DFT results

cubic O3SrTi in No. 221, uniaxial ε_[001] = -3%, ε_⊥ = 0 by DFT-HSE06 => calculated E_g 3.30 eV; vs experiment: unstrained O3SrTi (Pm-3m): band gap 3.2 eV (powder, photoelectrochemical photocurrent spectrum)
PbSn in No. 166 by DFT-PBEsol (remark: doubtful: it includes the strain energy of another functional's geometry) => total energy with respect to the I-4m2 structure -62.52 meV/atom
S2W in No. 227 by PET-MAD-S 1.6 (machine-learned potential) => isotropic shear modulus μ (Hill approximation) 35.65 GPa, Young's modulus (Voigt–Reuss–Hill average) 94.43 GPa, C11 130.2 GPa, C12 69.32 GPa, C44 39.63 GPa, polycrystalline Poisson's ratio ν (Hill average) 0.324; vs experiment: S2W (P63/mmc): Young's modulus 302.4 GPa (monolayer)
MoReSe4, two-dimensional structure by PW91 => electronic density of states near the Fermi level (within about 0.2 eV) 0.475 states/eV per atom
Ga2O6ScY in No. 146 by DFT-PBE => calculated E_g 3.61 eV
C5GeSi6 in No. 157, uniaxial ε_[11-20] = +3%, ε_⊥ = 0 by DFT-r2SCAN => reciprocal of the direction-averaged inverse hole effective mass 0.510 mₑ, tension-positive uniaxial stress 11.85 GPa
GeO4Si in No. 65, -1.5% [001] uniaxial strain by DFT-PBE => atomic volume 8.8 A^3/atom
BaH2Te2Ti in No. 25 by DFT-PBE (remark: doubtful: the gap is so narrow that the bands may be inverted) => reciprocal of the direction-averaged inverse hole effective mass 0.308 mₑ